DFT results

* Al3TiO6 in P1: r2SCAN+U average volume per atom 9.1 Å^3/atom
* WBi3 in Pnma: r2SCAN+rVV10 average volume per atom 29.4 Å^3/atom
* Y2MoO5(O2) in P21: r2SCAN+rVV10 average volume per atom 12.4 Å^3/atom
* Ti2Mn2FeAl in Cmcm: r²SCAN average volume per atom 14.4 Å^3/atom
* NiGa2ZrN4 in Pmn21: r²SCAN average volume per atom 12.3 Å^3/atom
* CdZnTe2 in I-42d: r²SCAN average volume per atom 31.7 Å^3/atom
* SrMgPF in C2/m: r²SCAN average volume per atom 20.9 Å^3/atom
* IrZn4C3 in P-3: r²SCAN average volume per atom 12.3 Å^3/atom
* ZnGaN2 in R3m: r²SCAN average volume per atom 12.1 Å^3/atom
* Ba2InV3O11 in P21/c: HSE average volume per atom 15.4 Å^3/atom
* Au6AlP3 in P-1: r2SCAN+rVV10 average volume per atom 18.3 Å^3/atom
* Sc3ZrN in P-3m1: r²SCAN average volume per atom 19.1 Å^3/atom
* TiW2O7 in P-1: r2SCAN+U+rVV10 average volume per atom 11.3 Å^3/atom
* LiMgGaAlPbBi in P3m1: r²SCAN average volume per atom 27.4 Å^3/atom
* β-dimolybdenum nitride: r²SCAN average volume per atom 12.0 Å^3/atom [measured: volume 11.76 Å³/atom (diffraction)]
* Y2BiO5 in P-1: r2SCAN+rVV10 average volume per atom 14.5 Å^3/atom
* NaLiLu2(NO3)8 in P1: HSE average volume per atom 17.6 Å^3/atom
* CuZnV2O6 in C2/m: r2SCAN+U average volume per atom 10.4 Å^3/atom
* IrMoO6 in Pn-3: r2SCAN+U average volume per atom 12.6 Å^3/atom
* Rh2Si3Bi in P21/m: r²SCAN average volume per atom 18.1 Å^3/atom
* Bi2ZrO5 in P21/c: r2SCAN+rVV10 average volume per atom 14.9 Å^3/atom
* La2CuScS5 in Cmc21, no spin: r2SCAN+rVV10 average volume per atom 20.9 Å^3/atom
* Ti15FeC16 in Im-3m: r²SCAN average volume per atom 10.0 Å^3/atom
* NbP2Se7 in C2/m: r2SCAN+rVV10 average volume per atom 25.2 Å^3/atom